{"formula": "Ba2YNbO6", "sg": "No. 225", "case": "+2.4% biaxial (001) strain at constant perpendicular cell length", "xc": "GGA-PBEsol", "remark": "doubtful", "m_h* (harmonic average over directions) [m_e]": 1.452}
{"formula": "Pb2Lu2O5", "sg": "No. 123", "case": "fixed Ba2Lu2O5 cell", "xc": "HISS+SOC", "calculated lowest direct band-gap energy E_dir [eV]": 1.397, "m_h* (harmonic average over directions) [m_e]": 0.759, "C11 [GPa]": 79.53, "C12 [GPa]": 187.2, "C13 [GPa]": 51.68, "C33 [GPa]": 123.0}
{"formula": "BaPdCuGa", "sg": "No. 160", "xc": "LDA", "V/N [Å³ per atom]": 22}
{"formula": "YInS3", "sg": "No. 36", "xc": "r2SCAN+D3(BJ)", "E_onset (α = 10 μm⁻¹) [eV]": 3.367, "R(589 nm) [%]": 19.77, "refractive index n (λ = 589 nm)": 2.601, "imaginary part of the refractive index at 589 nm": 0.000, "refractive index n (λ = 193 nm)": 2.411, "imaginary part of the refractive index at 193 nm": 1.352}
{"formula": "ScCu3O6", "sg": "Cmmm", "xc": "v2-sregTM", "electronic density of states near the Fermi level (within about 0.2 eV) [states/eV per atom]": 0.663}
{"formula": "VS", "sg": "Pnma", "case": "-0.8% biaxial strain in the (010) plane", "xc": "r²SCAN", "longest S bond length in the first coordination shell [Å]": 2.498, "(010) out-of-plane strain [%]": 0.651}
{"formula": "Y3FeGa5", "sg": "No. 189", "xc": "HSE", "remark": "doubtful", "V/N [Å³ per atom]": 20}
{"formula": "YLuCu2Si2", "sg": "P-6m2", "case": "on the lattice of LuScCu2Si2", "xc": "GAM", "calculated E_g [eV]": 0.0}
{"formula": "BaMgAg2V2O8", "sg": "No. 147", "case": "uniaxial [0001] strain of +1.6%", "xc": "TASK", "calculated lowest direct band-gap energy E_dir [eV]": 3.582}
{"formula": "MnPt4Pd3", "sg": "No. 139", "xc": "MACE-MPA-0 (machine-learned potential)", "V/N [Å³ per atom]": 15}
{"formula": "Y2Pt3PdSn2", "sg": "No. 156", "case": "fixed Y2Pt3PdGa2 cell", "xc": "N12", "electronic density of states near the Fermi level (within about 0.2 eV) [states/eV per atom]": 0.420}
{"formula": "CrB", "sg": "No. 63", "case": "[001]–[100] shear strain: +3%", "xc": "PET-OMat-S (machine-learned potential)", "energy difference ΔE with respect to the unstrained lattice [meV/atom]": 6.143, "stress in shear [GPa]": 7.952}
{"formula": "Rb2GeSb2", "sg": "No. 72", "xc": "DD-RSH-CAM", "calculated E_g [eV]": 1.3}
{"formula": "Mg2Sc3MnS8", "sg": "No. 166", "case": "at 3 GPa", "xc": "rMS-RPBEl", "electronic density of states near the Fermi level (within about 0.4 eV) [states/eV per atom]": 0.139, "spin polarisation of the electronic states near the Fermi level [%]": 99.48, "maximum spin magnetic moment on a single atom [μB]": 3.736}
{"formula": "CsKNaSb", "sg": "No. 164", "xc": "r²SCAN", "Debye temperature from elastic wave velocities [K]": 158.4}
{"formula": "La4Ga2O", "sg": "I4/mmm", "xc": "GGA-PBEsol", "electronic density of states near the Fermi level (within about 0.2 eV) [states/eV per atom]": 0.899, "G_Hill [GPa]": 19.77, "E_VRH [GPa]": 53.54, "C11 [GPa]": 123.1, "C12 [GPa]": 33.83, "C13 [GPa]": 42.79}
{"formula": "hexagonal diamond Si", "case": "[11-20]–[0001] shear strain: +0.75%", "xc": "sX-LDA", "calculated lowest direct band-gap energy E_dir [eV]": 1.274, "m_h* (harmonic average over directions) [m_e]": 0.252, "measured": "unstrained Si (Fd-3m): smallest direct gap = 3.5 eV (single crystal, approximate), hole mass = 0.537 m_e"}
{"formula": "Cr2Co3Sn2", "sg": "No. 160", "case": "+2% biaxial (0001) strain at constant perpendicular cell length", "xc": "GGA-PBEsol", "mean nearest-neighbor separation [Å]": 2.490, "d_min(Cr–first shell) [Å]": 2.412, "longest Cr bond length in the first coordination shell [Å]": 2.880}
{"formula": "Nb6NiBi2", "sg": "No. 189", "xc": "LDA", "V/N [Å³ per atom]": 18}
{"formula": "Be2Zn2STe3", "sg": "No. 160", "xc": "LDA", "calculated lowest direct band-gap energy E_dir [eV]": 0.706}
{"formula": "GaAl2Te3", "sg": "No. 12", "xc": "r2SCAN-L", "remark": "doubtful: it includes the strain energy of another functional's geometry", "E_f [eV atom⁻¹]": -0.5}
{"formula": "MgMnW2O8", "sg": "No. 3", "case": "parallel spins", "xc": "HSE", "maximum spin magnetic moment on a single atom [μB]": 4.514}
{"formula": "ZrPd2NiSi4", "sg": "No. 6", "case": "ε_biax = +1.5% in the (100) plane", "xc": "r²SCAN", "V/N [Å³ per atom]": 15}
{"formula": "Ti4CrMoNi2", "sg": "P4/mmm", "xc": "MS-B86bl", "remark": "doubtful: the cells may be in different spin or electronic states, so their differences needn't come from the stated change", "E_f [eV atom⁻¹]": -0.2}
{"formula": "PuAl3", "sg": "No. 166", "case": "uniaxial [11-20] strain of +2.4%", "xc": "GGA-PBEsol", "remark": "not the ground state", "calculated E_g [eV]": 0.0}
{"formula": "Sc7Pd2Te2", "sg": "No. 44", "xc": "GGA-PBEsol", "V/N [Å³ per atom]": 22}
{"formula": "InGa6As7", "sg": "No. 160", "xc": "MACE-MPA-0 (machine-learned potential)", "C44 [GPa]": 24.65, "polycrystalline Poisson's ratio ν (Hill average)": 0.293, "empirical-model Hv [GPa]": 4.295, "speed of sound (longitudinal, polycrystalline) [km s⁻¹]": 4.358, "polycrystalline transverse sound velocity [km s⁻¹]": 2.357, "Debye temperature from elastic wave velocities [K]": 269.6}
{"formula": "TaMoN", "sg": "No. 129", "xc": "rSCAN", "V/N [Å³ per atom]": 12, "measured": "volume = 12.34 Å³/atom (diffraction)"}
{"formula": "Sc2S3", "sg": "No. 70", "case": "ε_biax = -1.2% in the (001) plane", "xc": "DD-PBE0", "calculated E_g [eV]": 1.8, "measured": "unstrained Sc2S3 (Fddd): band gap = 2.8 eV"}
{"formula": "LiIn3P2Te2", "sg": "No. 115", "xc": "LDA", "K_0 [GPa]": 45}
{"formula": "Fe4PtNi", "sg": "No. 65", "case": "ε_biax = -0.8% in the (001) plane", "xc": "r²SCAN", "net magnetic moment μ [μB/atom]": 2.1}
{"formula": "Ba2LaTaO6", "sg": "No. 148", "case": "uniaxial [1-100] strain of +0.75%", "xc": "r²SCAN", "remark": "doubtful", "m_h* (harmonic average over directions) [m_e]": 1.661}